Simulation summary

HSE06 gives Ta5W3 (R32) (remark: doubtful: it includes the strain energy of another functional's geometry) a heat of formation of 0.1 eV per atom.
LDA gives CdLi2SiS4 (I-4, no. 82) (remark: doubtful: it includes the strain energy of another functional's geometry) a heat of formation of -1.1 eV per atom.
LDA gives Cu2Ag3 (P4mm, no. 99) (remark: doubtful: it includes the strain energy of another functional's geometry) a heat of formation of 0.1 eV per atom.
r2SCAN gives PbCdKCs (Ama2, no. 40) a heat of formation of -0.3 eV per atom.
SevenNet-l3i5 (machine-learned potential) gives MnP-type NiGe a heat of formation of -0.3 eV per atom.
r2SCAN gives Ag3SiTe4 (Pmn21, no. 31) a heat of formation of -0.1 eV per atom.
HSE06 gives PtIr (P4/nmm, no. 129) (remark: doubtful: it includes the strain energy of another functional's geometry) a heat of formation of 0.0 eV per atom.
HSE06 predicts that NiRuTa2Si2 (R3m, no. 160) (remark: doubtful: it includes the strain energy of another functional's geometry) has a heat of formation of -0.6 eV per atom.
PBEsol predicts that ordered Bi2Sn0.5Si0.5O5 (Cm, no. 8) has a heat of formation of -1.7 eV per atom.
BEEF-vdW gives Co3NiGe8 (C2) (remark: doubtful: it includes the strain energy of another functional's geometry) a heat of formation of -0.1 eV per atom.
r2SCAN gives Ca4BiTe2Br (Cccm) a heat of formation of -1.7 eV per atom.
HSE06 gives AgIn2SbTe2 (Cmc21) a heat of formation of -0.3 eV per atom.
PBEsol predicts that Mo5W2C7 (P-6m2, no. 187) has a heat of formation of -0.2 eV per atom.
r2SCAN gives LiH3Si2O6 (Fdd2) a heat of formation of -2.2 eV per atom.
GAM predicts that ZnNi3O7 (R-3, no. 148) has a heat of formation of -0.4 eV per atom.
SevenNet-0 (machine-learned potential) predicts that ordered Cd0.25Zn0.75Se0.5Te0.5 (P3m1, no. 156) has a heat of formation of -0.5 eV per atom.
r2SCAN+D3(BJ) predicts that a two-dimensional structure of ordered ScSBr0.5I0.5 (Pmm2, no. 25) (1L) has a heat of formation of -2.1 eV per atom.
PET-MAD-S 1.6 (machine-learned potential) gives ZnPt2LaSi (P4/nmm, no. 129) a heat of formation of -1.1 eV per atom.
PET-OMat-S (machine-learned potential) gives ZnRbP (P63/mmc, no. 194) a heat of formation of -0.4 eV per atom.
vdW-DF3-opt1 predicts that AgSr2 (Pnma, no. 62) (remark: doubtful: it includes the strain energy of another functional's geometry) has a heat of formation of -0.2 eV per atom.
optPBE-vdW predicts that Ba2NbO4 (I4/mmm) (remark: doubtful: it includes the strain energy of another functional's geometry) has a heat of formation of -3.0 eV per atom.
HSE06 gives AlRu2Si (P4/mmm, no. 123) (remark: doubtful: it includes the strain energy of another functional's geometry) a heat of formation of -0.9 eV per atom.
SCAN gives BaSrNiPtPb6 (Amm2) (remark: doubtful: it includes the strain energy of another functional's geometry) a heat of formation of -0.5 eV per atom.
PBEsol gives AuPd2RhSc4 (R-3m, no. 166) a heat of formation of -0.9 eV per atom.
rSCAN gives TiV2SnO (Cmcm) (remark: doubtful: it includes the strain energy of another functional's geometry) a heat of formation of -1.0 eV per atom.
PET-MAD-S 1.6 (machine-learned potential) predicts that Cd2SnSiP4 (Ama2) has a heat of formation of -0.2 eV per atom.
SevenNet-l3i5 (machine-learned potential) gives GaSb (I-4m2, no. 119) a heat of formation of 0.0 eV per atom. In experiments on GaSb (cubic, F-43m), the formation enthalpy is -42 kJ/mol, or -0.218 eV/atom.
SCAN+rVV10 gives Mg5SrSe6 (C2/m, no. 12) (remark: doubtful: it includes the strain energy of another functional's geometry) a heat of formation of -1.5 eV per atom.
HSE06 predicts that MnLa4OSe6 (P63mc, no. 186) (remark: doubtful: it includes the strain energy of another functional's geometry) has a heat of formation of -2.3 eV per atom.
PBEsol predicts that SnO2 (Pnma, no. 62) has a heat of formation of -1.6 eV per atom. Measurements on SnO2 (tetragonal, P42/mnm) find a formation enthalpy of -580.7 kJ/mol, or -2.006 eV/atom (298 K).
r2SCAN predicts that Li2O (P42/mnm, no. 136) has a heat of formation of -1.9 eV per atom. In the lab, Li2O (Fm-3m) shows a formation enthalpy of -598 kJ/mol (298 K, Kubaschewski thermochemical tables).
HSE06 gives TaLa2N3O (Immm, no. 71) a heat of formation of -1.9 eV per atom.